At the DFT (r2SCAN) level, a (101̄0)-oriented hexagonal MoNiP₂ surface (P6₃/mmc) (slab thickness = 5.8 Å) (remark: doubtful: it includes the strain energy of another functional's geometry) shows a surface energy γ of 1.8 J/m2. At the DFT (PBEsol) level, a (010)-oriented monoclinic PdPtSi₂ surface (P2₁/m) (slab thickness = 3.6 Å) shows a surface energy γ of 1.4 J/m2. At the hybrid DFT (HSE06) level, a (112̄0)-oriented monoclinic ordered Ga₀.₄Al₀.₆As surface (Cm) (slab thickness = 4.0 Å) shows a theoretical smallest valence-to-conduction band gap at the same k-point of 2.692 eV. According to HSE06@PBE, a (110)-oriented cubic Li₃Sb surface (slab thickness = 6.9 Å) has a theoretical smallest valence-to-conduction band gap at the same k-point of 1.150 eV. When Li3Sb (Fm-3m) is measured, the smallest direct gap is 3.1 eV (film, optical). According to DFT (PBEsol), monoclinic GeHf₂N₄ (Pm) has a mean atomic volume of 15 A^3/atom. At the DFT (PBEsol) level, P incorporated on the C sublattice in trigonal CNNbTa (P3m1) (P doping level: 11.1%) shows a unit cell dimension a of 3.032 Å, a lattice constant c of 5.500 Å, an average distance from the dopant site to its 6 nearest neighbors of 2.344 Å and a relative change in mean atomic volume of 2.487 %. According to DFT (PBE), a (101)-oriented tetragonal HfO₄W surface (P4/mmm) (slab thickness = 11.6 Å) has a density of states within about 0.2 eV of the Fermi energy of 0.623 states/eV per atom. According to DFT (PBEsol), N incorporated on the O sublattice (site 1 of 4) in orthorhombic ordered Hf₀.₅Ti₀.₅O₂ (Pmn2₁) (substituted fraction x = 1/16) has a total magnetization of the cell of 1 μB and a largest local magnetic moment (spin contribution) of 0.449 μB. According to DFT (PBEsol), orthorhombic MgSe₄SnZn (Aem2) has a unit cell dimension a of 8.162 Å, a unit-cell parameter b of 8.108 Å, a lattice constant c of 11.17 Å, a ρ_calc of 4.711 g cm⁻³, an average nearest-neighbor distance of 2.496 Å and an average distance from Mg to its 4 nearest neighbors of 2.574 Å. At the DFT (LDA) level, a (10-10) film of Pd (about 9 Å thick, with Cu for the outermost Pd) shows a density of states within about 0.2 eV of the Fermi energy of 0.793 states/eV per atom. At the DFT (PBE) level, Ge incorporated on the Ga sublattice in monoclinic ordered In₀.₇₅Ga₀.₂₅N (Cm) (1-in-4 substitution, +1.2% biaxial epitaxial strain on (001), i.e. {10-11} referred to the hexagonal parent cell) shows a theoretical E_LUMO − E_HOMO of 0.000 eV. At the PET-OMAD-S (machine-learned potential) level, a (100)-oriented orthorhombic MoTaW surface (Fmm2) (slab thickness = 7.9 Å) shows a surface energy γ of 3.7 J/m2. According to HSE06@PBE, a (010)-oriented beta-NaFeO2-type MgN₂Si surface (slab thickness = 6.5 Å) has a theoretical smallest valence-to-conduction band gap at the same k-point of 4.348 eV. As measured, MgN2Si (Pna21) has a smallest direct gap of 6.35 eV (film, optical transmittance). At the DFT (LDA) level, Ga incorporated on the Ge sublattice in orthorhombic GeSiTi (F222) (substituted fraction x = 1/12) (remark: doubtful: it includes the strain energy of another functional's geometry) shows a ΔE_sub of 0.2 eV. At the PBE+D3 level, the (11-20) surface of In3PSb2 (P3m1) (6.8 Å film) shows an electron affinity χ of 4.3 eV. According to hybrid DFT (HSE06), rock salt PbTe has a theoretical smallest valence-to-conduction band gap at the same k-point of 1.011 eV. Measurements on PbTe (Fm-3m) find a smallest direct gap of 0.32 eV (rocksalt, 300 K, direct).